CsZn4Sb3 (R-3m) by r²SCAN => computed band gap 0.00 eV
monoclinic Cd(NH₃)I (C2/m, monoclinic) by HSE06+D3 => computed band gap 3.15 eV
rhombohedral Ba₃Ge₂O₄Te₃ (R3m, rhombohedral) by HSE => computed band gap 2.10 eV; vs measured: band gap = 2.08 eV (trigonal)
Ni(OH)2 (Cm) by r²SCAN => computed band gap 2.74 eV; vs measured: Ni(OH)2 (P-3m1): band gap = 3.5 eV (powder, UV-Vis diffuse reflectance edge)
monoclinic Y₂AlNbO₇ (Cm, monoclinic) by HSE => computed band gap 5.72 eV
Hf2Rh (I4/mcm) by r2SCAN+rVV10 => computed band gap 0.00 eV; vs measured: Hf2Rh (Ti2Ni type, Fd-3m): band gap = 0 eV (a metal, no gap)
wolframite-type GaTaO4 (P2/c) by HSE => computed band gap 5.17 eV; vs measured: band gap = 4.61 eV (powder, diffuse reflectance)
orthorhombic Cu₃TaTe₂Se₂ (Cmm2, orthorhombic) by r²SCAN => computed band gap 1.37 eV
orthorhombic magnesium dichloride (MgCl₂) (Pnma, orthorhombic) by r2SCAN+rVV10 => computed band gap 6.14 eV; vs measured: MgCl2 (R-3m): band gap = 9.2 eV
tetragonal KCuTe₂ (I4/mmm, tetragonal) by r2SCAN+rVV10 => computed band gap 0.00 eV
triclinic NaWB₃O₈ (P1, triclinic) by r²SCAN => computed band gap 3.49 eV
trigonal RaBa₃Ta₂O₉ (P3̄c1, trigonal) by HSE => computed band gap 5.05 eV
Pt(CN)2 (Cm) by HSE => computed band gap 4.32 eV
tetragonal MnIr₄ (I4/m, tetragonal) by r²SCAN => computed band gap 0.00 eV
orthorhombic calcium diiodide (CaI₂) (Pnnm, orthorhombic) by HSE => computed band gap 4.54 eV; vs measured: CaI2 (P-3m1): band gap = 6.0 eV
monoclinic AuSbBr₄ (C2, monoclinic) by HSE => computed band gap 2.84 eV
orthorhombic prussic acid (HCN) (Imm2, orthorhombic) by rev-vdW-DF2 => computed band gap 6.32 eV
trigonal ScAlF₆ (P312, trigonal) by HSE => computed band gap 9.22 eV
orthorhombic KSnVO₄ (Cmcm, orthorhombic) by r2SCAN+rVV10 => computed band gap 2.32 eV
Ba2Ca(BO3)2 (R-3m) by HSE => computed band gap 6.01 eV
cubic spinel zinc orthogermanate by r²SCAN => computed band gap 2.21 eV; vs measured: Zn2GeO4 (R-3): band gap = 4.4 eV (powder, diffuse reflectance)
tetragonal Ba₂BiTaO₆ (I4/m, tetragonal) by HSE => computed band gap 3.77 eV; vs measured: Ba2BiTaO6 (R-3): band gap = 3.2 eV (film, 40 nm, optical absorption)
monoclinic CaHBO₃ (P2₁, monoclinic) by r2SCAN+rVV10 => computed band gap 5.24 eV
monoclinic Na₂Pb₂O₃ (C2, monoclinic) by r²SCAN => computed band gap 1.83 eV